First-principles data

CoAl2O4 (space group Pnma)
functional: r2SCAN+U+rVV10
volume per atom: 10 Å^3/atom

tungsten manganese silicide (WMn3Si4) (space group R3)
functional: DFT (r2SCAN)
shear modulus: 93 GPa
E: 234 GPa

F40LiNi7TiY7 (space group P1)
functional: r2SCAN+U
K0: 90 GPa

CdZnO2 (space group R-3m)
functional: hybrid DFT (HSE06)
heat of formation: -1.2 eV per atom

CoSbTe (space group Pmn21)
functional: DFT (r2SCAN)
heat of formation: -0.2 eV per atom

CsS2Se3Ta2TeW (space group Pmm2)
functional: DFT (r2SCAN)
calculated E_gap: 0.0 eV

Tl2TiF6 (space group P-3m1)
functional: DFT (r2SCAN)
shear modulus: 11 GPa
E: 30 GPa

Ti3Cr3O (space group Fd-3m), (211) surface, no spin
functional: DFT (PBEsol)
surface energy per unit area: 2.9 J/m2

ZnMn3Sc8O16 (space group P-4m2), (110) surface, another cut
functional: DFT (r2SCAN)
remark: may be polar
surface energy per unit area: 1.6 J/m2

palladium sulfide (PdS2) (space group C2/c)
functional: r2SCAN+rVV10
calculated E_gap: 0.3 eV
experiment: PdS2 (Pbca): band gap = 0.8 eV (powder, upper end of quoted experimental range 0.7-0.8 eV)

C6In4Mg2Mo6Sc3 (space group P-3c1), (0001) surface
functional: the study of adsorption in HSE06+D4 (starting from r2SCAN's structures)
ΔE_C* (HSE06+D4): 4.04 eV
ΔE_O* (HSE06+D4): 0.11 eV
E_ads(C) − E_ads(O) (HSE06+D4): 3.93 eV

NdBeB2ON3 (space group P31c)
functional: DFT (r2SCAN)
mass density: 5.11 g/cm³
energy relative to competing phases: 98 meV atom⁻¹

B4Hf2N4Zr5 (space group R3m), (0001) surface
functional: DFT (r2SCAN)
surface energy per unit area: 2.6 J/m2

aluminum niobium oxide (Al2Nb6O11) (space group P-3m1)
functional: HSEsol
calculated direct gap Eg^dir: 1.99 eV
mass density: 6.05 g/cm³
energy relative to competing phases: -33 meV atom⁻¹

bismuth gallium oxide (BiGaO3) (space group R-3)
functional: HSE06+D3
volume per atom: 14 Å^3/atom

LiInSe2 (space group Pna21), (100) surface
functional: r2SCAN+rVV10
surface energy per unit area: 0.6 J/m2

BaLa8 (space group I4/mmm)
functional: r2SCAN+rVV10
crystal elongation from the Wulff construction: 1.05
flatness of the equilibrium crystal habit: 1
area fraction of the dominant facet family in the Wulff shape: 35 %
weighted surface energy γ̄ (Wulff shape): 0.79 J/m2
formation energy of a 5 nm nanoparticle: 0.294 eV per atom
degree of sphericity of the equilibrium crystal habit: 0.95

Al2MgN4Si (space group P21)
functional: r2SCAN+rVV10
calculated E_gap: 4.6 eV

ordered W0.75Mo0.25O3 (space group P-1), without spin polarization
functional: r2SCAN+U+rVV10
volume per atom: 13 Å^3/atom

yttrium scandium oxide (Y7ScO12) (space group R-3)
functional: hybrid DFT (HSE06)
calculated E_gap: 5.9 eV

O5PTa (space group P4/n)
functional: evGW0 from r2SCAN
evGW0 direct band gap: 7.19 eV

rhombohedral Ca3O5Si
functional: DFT (r2SCAN)
mass density: 3.09 g/cm³
energy relative to competing phases: 52 meV atom⁻¹
cohesion energy: 6.04 eV per atom
experiment: density = 3.02 g/cm³ (hatrurite, X-ray density)

sodium palladium silicide (NaPdSi) (space group P4/nmm)
functional: DFT (r2SCAN)
heat of formation: -0.4 eV per atom

FLi5O12V4 (space group P21/c)
functional: r2SCAN+rVV10
volume per atom: 10 Å^3/atom

gold aluminum telluride (AuAlTe2) (space group I-42d)
functional: hybrid DFT (HSE06)
net spin moment: 0.0 μB/atom

lead hafnium oxide (Pb2HfO6) (space group Pbcn)
functional: hybrid DFT (HSE06)
net spin moment: 0.0 μB/atom

Cu3Mg8O12Sb (space group P-31m)
functional: HSEsol
net spin moment: 0.0 μB/atom

thallium zinc chloride (TlZn2Cl5) (space group Fd-3m), (310) surface
functional: r2SCAN+rVV10
surface energy per unit area: 0.2 J/m2

BeZnSi2As4 (space group Pc), (010) surface, slab: large
functional: the study of adsorption in HSE06 (starting from r2SCAN's structures)
adsorption energy E_ads of H at the HSE06 level: -0.41 eV

Ni16Ge15Sb (space group Pm)
functional: DFT (r2SCAN)
volume per atom: 14 Å^3/atom

intermetallic Sc2InGa2 (space group P4/mbm)
functional: DFT (r2SCAN)
mass density: 5.77 g/cm³
energy relative to competing phases: -31 meV atom⁻¹
cohesion energy: 3.87 eV per atom
D(EF): 0.55 per eV per atom

barium iridium antimonide (BaIr4Sb12) (space group Im-3), (310) surface
functional: DFT (r2SCAN)
surface energy per unit area: 0.8 J/m2